We ran r2SCAN meta-GGA on LaAsO (P21/m) and found that its crystal density is 5.82 g cm⁻³, its energy relative to competing phases is 4 meV/atom, its cohesive energy Ec is 5.74 eV/atom and its electronic density of states at the Fermi level N(EF) is 0.10 per eV per atom.
When Mg2Ti3Rh2AuIn3 (I-4m2) is calculated with r2SCAN meta-GGA, the crystal density is 7.97 g cm⁻³, the energy relative to competing phases is 137 meV/atom and the cohesive energy Ec is 3.95 eV/atom.
We ran HSE06, on the structure from r²SCAN+U, of the electrons alone, at long wavelengths on ThVO3 (Pnma) and found that its index of refraction (n) is 2.259 and its double refraction is 0.018.
When Hg2Ni3TeO8 (C2/m) is calculated with r²SCAN+U, the maximum local magnetic moment is 1.69 μ_B, the magnetic polarization J is 0.00 T and the energy of the lowest non-ferromagnetic order relative to the ferromagnetic state is -4 meV per magnetic atom.
We ran r2SCAN meta-GGA on VCr (Fd-3m) and found that its crystal density is 6.90 g cm⁻³, its energy relative to competing phases is 81 meV/atom, its cohesive energy Ec is 4.00 eV/atom and its electronic density of states at the Fermi level N(EF) is 1.05 per eV per atom.
When NdZn3Sn (I4mm) is calculated with r2SCAN meta-GGA (remark: 4f moments left out), the net magnetization is 0.00 Bohr magnetons per atom.
When the (1-14) surface of AgMoOF5 (P-1) is calculated with r²SCAN+rVV10 (remark: perhaps lowered by a distortion), the surface formation energy is 0.23 J/m^2.
When K6Mg3As4S16 (I-43d) is calculated with HSE06 hybrid DFT, the calculated bandgap is 3.14 eV.
When MgWO4 (F-43m) is calculated with r²SCAN+U, the volume per atom is 26.1 Å³ per atom. Experimentally, MgWO4 (P2/c) has a volume of 11.00 Å³/atom (diffraction).
When the (20-1) surface of NaSrCaGeN3 (C2/m) is calculated with r2SCAN meta-GGA, the surface formation energy is 0.93 J/m^2.
We ran r2SCAN meta-GGA on Sr5Ru2O9 (I4/mmm) (NM calculation) and found that its volume per atom is 14.1 Å³ per atom.
When the (10-1) face of Y2Sc4SiS5 (C2/m) is calculated with GGA-PBEsol, the work function φ is 2.99 eV.
We ran HSE06 hybrid DFT on NiTi3O7 (P21/m) (no spin) and found that its calculated bandgap is 3.34 eV.
We ran r²SCAN+U on Y2Cu2O5 (Pmmn) and found that its net magnetization is 0.00 Bohr magnetons per atom.
We ran HSE06+D3 on AgNO3 (R3c) and found that its highest zone-centre vibrational wavenumber from HSE06, excluding the LO shift is 1424 cm-1, its HSE06 IR intensity ratio I_max/ΣI is 88 %, its band strength A of the most intense infrared absorption with the HSE06 hybrid functional is 2524 km/mol per formula unit, its summed intensity of all IR-active modes per unit volume with the HSE06 hybrid functional is 44.30 km/mol per Å³ and its wavenumber of the most intense infrared band calculated with HSE06 is 1397 cm-1.
We ran r2SCAN meta-GGA on Pb2Mn3O8 (P213) (remark: the magnetic order is undecided) and found that its net magnetization is 0.00 Bohr magnetons per atom.
When Cd2ZnBe7Te10 (C2) is calculated with r²SCAN+rVV10, the enthalpy of formation is -0.45 eV/atom.
We ran r2SCAN meta-GGA on the (01-12) face of NaAg3In4S8 (R-3m) and found that its surface formation energy is 0.38 J/m^2.
We ran r2SCAN meta-GGA on VH (Cccm) and found that its enthalpy of formation is -0.27 eV/atom.
We ran r²SCAN+rVV10 on the (010) face of Y6Bi5Te7 (C222) and found that its work function φ is 4.32 eV.
When K2BeGeS4 (C2) is calculated with r²SCAN, harmonic, the lowest zone-center optical phonon frequency from r2SCAN (imaginary modes shown as negative) is 4 cm-1, the r2SCAN maximum zone-center phonon frequency without the nonanalytic correction is 537 cm-1, the r2SCAN minimum phonon frequency ω_min over cell-doubling modes (< 0 if imaginary) is 27 cm-1, the softest unstable phonon frequency calculated with the r2SCAN functional (negative, or 0 if there is none) is 0 cm-1, the ω_max (r2SCAN) is 576 cm-1 and the avg. phonon freq. (DFT, r2SCAN) is 218 cm-1.
When WB3As5 (P63mc) (temperature: 300) is calculated with r2SCAN meta-GGA, the κL along c at 300 K (r2SCAN-BTE) is 26.75 W/mK.
We ran HSE06 hybrid DFT on LuV(BO3)2 (R-3) and found that its calculated bandgap is 3.38 eV.
We ran r2SCAN meta-GGA on HfZrCl8 (C2) and found that its modulus of elasticity in shear is 11 GPa and its elastic modulus is 28 GPa.
We ran HSE06+D3 on Bi3InS6 (R3m) and found that its enthalpy of formation is -0.46 eV/atom.
When SrLaSn2SiP3S12 (P1) is calculated with r2SCAN meta-GGA, the enthalpy of formation is -0.95 eV/atom.
We ran r2SCAN meta-GGA on GaZr7N8 (Fm-3m) and found that its modulus of elasticity in shear is 129 GPa and its elastic modulus is 331 GPa.
When Rb7Pd6Se12I (R3m) is calculated with HSE06 hybrid DFT, the calculated minimum direct band gap is 1.33 eV, the crystal density is 4.94 g cm⁻³ and the energy relative to competing phases is 75 meV/atom.
We ran Boltzmann equation in r²SCAN+rVV10 on CsNaSn2Sb2 (R3m) and found that its fraction of the phonon thermal conductivity carried by interband tunneling at 300 K (r2SCAN BTE) is 6.49 %, its κL,max/κL,min at 300 K (r2SCAN, BTE) is 1.69, its minimum over directions of the lattice thermal conductivity κl at 300 K from r2SCAN Boltzmann transport is 0.72 W/mK, its mean ratio of phonon line width to phonon frequency at 300 K (DFT-BTE, r2SCAN) is 3.45 % and its directionally averaged lattice thermal conductivity κL at 300 K from the r2SCAN phonon BTE is 1.05 W/mK.
We ran r2SCAN meta-GGA on Pd3GeO8 (R-3m) and found that its modulus of elasticity in shear is 60 GPa and its elastic modulus is 150 GPa.
When NbBSe (P-3m1) is calculated with r2SCAN meta-GGA, the volume per atom is 15.8 Å³ per atom.
We ran HSE06+D3 on NbTcS4 (Pm) and found that its calculated minimum direct band gap is 1.87 eV, its crystal density is 5.24 g cm⁻³ and its energy relative to competing phases is -86 meV/atom.